DFT results

DFT-r2SCAN gives BaPrRu₄Si₂As₂ [P4/mmm, #123] a cell volume per atom of 19.5 Å3/atom. r²SCAN+rVV10 gives IrGe₄As₃ [P1, #1] a calculated minimum direct energy gap of 1.10 eV. DFT-r2SCAN gives MnAl₂Ge [P4/nmm, #129] an E_f of -0.01 eV/atom. DD-RSH-CAM with spin-orbit coupling predicts that Mg₂Hg₈SeS₉ [C2, #5] has a calculated VBM–CBM gap of 1.85 eV. DFT-r2SCAN predicts that YAuGe [P6₃mc, #186] has a calculated VBM–CBM gap of 0.00 eV. When it is measured, the band gap is 0 eV (a metal, no gap). r²SCAN+rVV10 predicts that a neutral Al monovacancy (VAl) in LiAl₅Te₄ [I-4, #82] (μ_Al at the Al-rich limit) has an E_f of 1.31 eV. DFT-r2SCAN gives MnRhGe [Ima2, #46] a shear modulus of 63 GPa and a modulus of elasticity of 167 GPa. DFT-r2SCAN gives KNi9Ge4 [I4/mcm] a cell volume per atom of 13.1 Å3/atom.